Computed values

LDA gives antiperovskite Ti3InC (Pm-3m) a density of states N(E) averaged over approximately E_F ± 0.2 eV of 0.670 states/eV per atom, a VRH shear modulus G of 102.3 GPa, a Young's modulus (Voigt–Reuss–Hill average) of 256.0 GPa, a C11 of 340.7 GPa, a C12 of 87.35 GPa and a C44 of 88.62 GPa.
GW (G0W0@PBE) predicts that C2 Si1 Ti1 (R3m) (under biaxial strain of -0.75% in the (0001) plane) has a computed bandgap of 1.72 eV.
In the lab, NiSi2 (Fm-3m) shows a = 5.407 Å (bulk) and a density of 4.83 g/cm³ (cubic, 298 K). PBEsol predicts that CaF2-type nickel disilicide has a lattice parameter a of 5.390 Å, a density ρ of 4.872 g/cm^3, a mean nearest-neighbor separation of 2.334 Å, a shortest Si–neighbor distance in the first coordination shell of 2.334 Å and a d_max from Si to its first coordination shell of 2.334 Å.
EAM (force field) gives B2 cobalt aluminide (under 9 GPa) a cell volume per atom of 10.4 A^3/atom.
r2SCAN gives Ca1 Pb1 (P4/mmm) a density of states N(E) averaged over approximately E_F ± 0.4 eV of 0.387 states/eV per atom.
LDA gives Cd1 S2 Sn1 (P-4m2) a m_h* (harmonic average over directions) of 0.773 m₀.
PBEsol gives Cd1 Ge1 Sc1 (P63mc) a C33 of 114.2 GPa, a C44 of 51.32 GPa, a ν_VRH of 0.336, a polycrystalline longitudinal elastic wave velocity v_l of 4.280 km s⁻¹, a polycrystalline transverse sound velocity of 2.128 km s⁻¹ and an elastic Debye temperature θ_D of 265.9 K.
When NaF (Fm-3m) is measured, the Poisson's ratio is 0.24, the longitudinal speed of sound is 5.663 km/s (NaCl structure, polycrystal, derived from elastic constants and density, VRH average), the transverse speed of sound is 3.34 km/s (rock salt, polycrystal) and the Debye temperature is 492 K (NaCl structure, from elastic constants, near 0 K). PBEsol predicts that rock-salt sodium fluoride (Fm-3m) has a ν_VRH of 0.234, a polycrystalline longitudinal elastic wave velocity v_l of 5.714 km s⁻¹, a polycrystalline transverse sound velocity of 3.365 km s⁻¹ and an elastic Debye temperature θ_D of 478.1 K.
vdW-DF-C09 predicts that N2 Sr2 Zn1 (I4/mmm) (under biaxial strain of +1.5% in the (001) plane) has an effective mass of electrons of 0.32 m₀.
PBEsol gives Ga2 In1 N3 (P3m1) (using the InAl2N3 cell parameters) a computed bandgap of 0.59 eV.
PBEsol predicts that Ti2CGe MAX phase (under biaxial strain of +3% in the (0001) plane) has a cell volume per atom of 13.5 A^3/atom.
PBEsol predicts that Ni1 Rh1 Ru2 (P3m1) has a density of states N(E) averaged over approximately E_F ± 0.2 eV of 1.185 states/eV per atom, an average Fermi velocity of 3.406 10⁵ m/s, a VRH shear modulus G of 134.7 GPa, a Young's modulus (Voigt–Reuss–Hill average) of 350.7 GPa, a C11 of 513.5 GPa and a C12 of 195.6 GPa.
Measurements on In1 K1 Se2 (C2/c) find a band gap of 2.71 eV (film, UV/visible spectroscopy). LDA gives In1 K1 Se2 (I4/mcm) (using the TlInSe2 cell parameters) a computed bandgap of 1.72 eV.
MS2 gives rock-salt calcium selenide (under 2 GPa) an effective mass of electrons of 0.39 m₀.
PBEsol gives Ag2 Al1 Ti1 (P4mm) (using the TiCu2Al cell parameters) a phonon-limited in-plane resistivity ρ_ab at 300 K of 14.16 μΩ-cm, a c-axis resistivity due to electron-phonon scattering at 300 K of 18.82 μΩ-cm, an electron-phonon coupling strength λ of 0.355 and an electronic mean free path ℓ at 300 K of 8.128 nm.
Measurements on PtS (P42/mmc) find a volume of 18.36 Å³/atom (diffraction). PET-MAD-S 1.6 (machine-learned potential) gives cooperite (platinum monosulfide) a cell volume per atom of 18.6 A^3/atom.